{"formula": "1T-SnS2", "xc": "optB86b-vdW", "cell volume per atom [Å³/atom]": 23.1}
{"formula": "orthorhombic HgCl2", "sg": "Pnma, no. 62", "xc": "r2SCAN, corrected for spin-orbit coupling", "formation energy per atom [eV atom⁻¹]": -0.80, "experimental value": "formation enthalpy -226 kJ/mol"}
{"formula": "HgSO4", "sg": "Pmn21", "xc": "HSE", "computed band gap [eV]": 3.22, "experimental value": "band gap 4.13 eV (298 K, UV-Vis-NIR transmittance)"}
{"formula": "tetragonal Fe2B", "xc": "vdW-DF3-opt2", "cell length a [Å]": 5.016, "c-axis lattice parameter [Å]": 4.196, "experimental value": "a = 5.11 Å"}
{"formula": "ZnTe", "sg": "F-43m", "xc": "optB88-vdW", "transverse optical phonon frequency at the Γ point [cm⁻¹]": 170, "experimental value": "zone-centre TO phonon 179 cm⁻¹ (zincblende, 298 K, Raman scattering)"}
{"formula": "rhombohedral RbClO3", "sg": "R3m, no. 160", "xc": "revTPSS", "remark": "without LO-TO splitting", "highest optical phonon frequency at Γ [cm⁻¹]": 908}
{"formula": "C15 LaRh2", "xc": "B3LYP", "cell length a [Å]": 7.760, "experimental value": "a = 7.646 Å (C15, X-ray diffraction)"}
{"formula": "tolbachite (CuCl2)", "xc": "PBE+D3", "computed smallest direct band-gap energy Eg,dir [eV]": 0.60}
{"formula": "cubic SrTiO3", "sg": "Pm-3m", "xc": "optB88-vdW", "remark": "the highest polar mode's", "transverse optical phonon frequency at the Γ point [cm⁻¹]": 527}
{"formula": "rhombohedral KIO3", "xc": "RPBE", "remark": "it relaxed far from the starting structure; of the electrons alone, at long wavelengths", "real part of the refractive index": 1.67, "Δn": 0.107, "experimental value": "KIO3 (triclinic, P1): refractive index 1.6959 (single crystal, at 589 nm, least principal value, 298 K)"}
{"formula": "lawrencite (FeCl2)", "sg": "R-3m", "xc": "PBE+D3", "remark": "D3 may have made this false", "cell length a [Å]": 3.481, "c-axis lattice parameter [Å]": 17.631, "experimental value": "a = 3.593, c = 17.6 Å (CdCl2 type, 298 K)"}
{"formula": "HgTe", "sg": "F-43m", "xc": "AM05", "formation energy per atom [eV atom⁻¹]": -0.19, "experimental value": "formation enthalpy -33.9 kJ/mol (298 K)"}
{"formula": "B20 CoSi", "sg": "P2_13, no. 198", "xc": "PBE0", "total magnetic moment per atom [μB/atom]": 0.50}
{"formula": "CuN3", "sg": "I41/a", "xc": "r2SCAN+D3", "remark": "of the electrons alone, at long wavelengths", "real part of the refractive index": 2.50, "Δn": 0.974}
{"formula": "γ′-Fe4N", "xc": "B3LYP", "formation energy per atom [eV atom⁻¹]": -0.06, "experimental value": "formation enthalpy -10.7 kJ/mol, or -0.0222 eV/atom (298 K)"}
{"formula": "tetragonal SrAuSi3", "sg": "I4mm, no. 107", "xc": "optB88-vdW", "formation energy per atom [eV atom⁻¹]": -0.35}